Simulation summary

- wurtzite aluminium nitride in P6_3mc, no. 186, (10-10)-plane biaxial strain: -0.5%: MACE-MPA-0 (machine-learned potential) mean atomic volume 10.6 A^3/atom [experiment: unstrained AlN (P63mc): volume 10.43 Å³/atom (diffraction)]